Computed values

Task: estimate the HSE06 hybrid DFT result for orthorhombic FeGaO3 (Pna21).
Answer: cell volume per atom 10.4 Å^3/atom

Task: estimate the r2SCAN+rVV10 result for Ge4AsTe5 (Immm).
Answer: cell volume per atom 25.9 Å^3/atom

Q: What does r2SCAN+rVV10 give for InAsO3 (R3m)?
A: The cell volume per atom is 15.4 Å^3/atom.

Q: What does r2SCAN+rVV10 give for orthorhombic Pd2Se3 (No. 59)?
A: The cell volume per atom is 23.4 Å^3/atom.

Q: What does r2SCAN+rVV10 give for Ga2Te5 (C2/m)?
A: The cell volume per atom is 32.0 Å^3/atom.

Q: What does HSEsol give for triclinic Cs8MnAu8I15Br8 (No. 1)?
A: The cell volume per atom is 38.8 Å^3/atom.

Task: estimate the r2SCAN+rVV10 result for Ce2CdSb4 (P-4m2).
Answer: cell volume per atom 29.1 Å^3/atom

Task: estimate the r2SCAN meta-GGA result for triclinic Lu8Ge3VO20 (No. 1).
Answer: cell volume per atom 13.4 Å^3/atom

Task: estimate the HSE06 hybrid DFT result for SmVO4 (I41/a).
Answer: cell volume per atom 12.4 Å^3/atom
Experimentally, SmVO4 (I41/amd) has a volume of 13.89 Å³/atom (diffraction).

Task: estimate the r2SCAN+rVV10 result for monoclinic ZrI4 (No. 13).
Answer: cell volume per atom 41.0 Å^3/atom

Task: estimate the r2SCAN+rVV10 result for Rb2AgHg2Cl8 (C2/m).
Answer: cell volume per atom 27.2 Å^3/atom

Q: What does r2SCAN meta-GGA give for W2Al (P42/mnm)?
A: The cell volume per atom is 15.2 Å^3/atom.

Q: What does r2SCAN meta-GGA give for hexagonal Sc6NiSb2 (No. 189)?
A: The cell volume per atom is 22.0 Å^3/atom.